Computed values

Compound, Symmetry, System, Method, Remark, Result, experiment
orthorhombic Ta₃Ir₅, Amm2, under an applied pressure of 3 GPa, PET-MAD-S 1.6 (machine-learned potential), without LO-TO splitting, highest optical phonon frequency at Γ 212 cm-1, -
Mg2ZnN2, C2/m, -, HSE, -, volume 13.3 Å³/atom, -
tetragonal Y₂ScInN₄, P4/mmm, -, GGA-PBEsol, -, formation energy per atom -1.35 eV/atom, -
triclinic LuMoO₄Br, P1̄, -, r²SCAN, -, lowest zone-center optical phonon frequency (negative if imaginary) 49.68 cm-1, -
hexagonal YTeF, P6̄m2, -, HSE, -, calculated Eg (direct) 1.443 eV, -
hexagonal Sc₃PtGa₅, P6̄2m, -, r2SCAN+D3(BJ), -, density of states within about 0.2 eV of the Fermi energy 0.224 states/eV per atom, -
cubic CaAg₂In, Fm3̄m, under an applied pressure of 1.5 GPa, rSCAN, -, volume 21.0 Å³/atom, -
tetragonal CuIn₂AsSe₂, I4̄m2, "under biaxial strain of +3% in the (001) plane, other dimensions fixed", PBEsol+SOC, without LO-TO splitting, highest optical phonon frequency at Γ 202 cm-1, -
monoclinic Mo₂WRu₃Ni₆, C2/m, biaxially strained by -1.2% in the (001) plane, rev-vdW-DF2, -, density of states within about 0.4 eV of the Fermi energy 0.869 states/eV per atom, -
VSe, P-6m2, -, HSE, without LO-TO splitting, highest optical phonon frequency at Γ 324 cm-1, -
rhombohedral BaCuSn₂, R3̄m, -, DFT-LDA, -, volume 26.2 Å³/atom, -
rhombohedral Al₄NP₂As, R3m, -, r²SCAN, doubtful: the gap is so narrow that the bands may be inverted, orientationally averaged effective hole mass (harmonic average) 0.324 m_e, -
MnFe2Si, Fm-3m, +3.6% shear strain between [110] and [001], GGA-PBEsol, -, magnetic moment per atom 0.75 Bohr magnetons per atom, unstrained MnFe2Si (Fm-3m): saturation moment per atom 0.525 μB (magnetization)
monoclinic oxalic acid, P2₁/c, under an applied pressure of 4 GPa, r2SCAN+D3(BJ), -, lowest zone-center optical phonon frequency (negative if imaginary) 109.2 cm-1, -
tetragonal BaCo₂Sb₂, I4/mmm, -, HSE, doubtful: it relaxed to a cell whose proportions differ from the given one's by over 8%, density of states within about 0.2 eV of the Fermi energy 0.285 states/eV per atom; spin polarization near the Fermi level -46.02 %; elastic tensor component C11 113.2 GPa; elastic tensor component C12 14.89 GPa; elastic tensor component C13 33.74 GPa; elastic tensor component C33 70.15 GPa, -
zinc-blende magnesium selenide, -, under an applied pressure of 1 GPa, r²SCAN, -, Voigt–Reuss–Hill shear modulus 17.77 GPa; Hill-averaged Young's modulus 48.07 GPa; elastic tensor component C11 67.06 GPa; elastic tensor component C12 48.01 GPa; elastic tensor component C44 26.94 GPa, -
CsNaCdTe2, I-4m2, -, PET-OMAD-S (machine-learned potential), -, volume 34.9 Å³/atom, -
tetragonal HfTi₂GaB, P4/mmm, -, HSE, -, density of states within about 0.2 eV of the Fermi energy 0.440 states/eV per atom; Voigt–Reuss–Hill shear modulus 108.0 GPa; Hill-averaged Young's modulus 258.0 GPa; elastic tensor component C11 333.9 GPa; elastic tensor component C12 49.87 GPa; elastic tensor component C13 36.38 GPa, -
CaFeOSe, P21, -, TASK, -, magnetic moment per atom 0.00 Bohr magnetons per atom, -
triclinic MgBi₄O₈, P1̄, biaxially strained by -2% in the (001) plane, r2SCAN+D3(BJ)-ATM, -, strain-induced change in total energy 6.950 meV per atom; average in-plane stress (tensile positive) -3.798 GPa, -
tetragonal PbSnSe₂, P4/nmm, -, PBEsol+SOC, doubtful: the gap is so narrow that the bands may be crossed or inverted, calculated Eg (direct) 0.151 eV, -
triclinic CsYIn₂BrCl₅, P1, -, HISS, -, "speed of sound (longitudinal, polycrystalline) 1.855 km/s; polycrystalline transverse sound velocity 0.920 km/s; Debye characteristic temperature from elastic data 91.74 K", -
rhombohedral CdScSe₂, R3̄m, -, HISS, -, lowest zone-center optical phonon frequency (negative if imaginary) 48.19 cm-1, -
BaMgSe2O6, R-3, -, GGA-PBEsol, -, orientationally averaged effective hole mass (harmonic average) 2.907 m_e; Voigt–Reuss–Hill shear modulus 26.25 GPa; Hill-averaged Young's modulus 68.90 GPa; elastic tensor component C11 143.4 GPa; elastic tensor component C12 55.29 GPa, -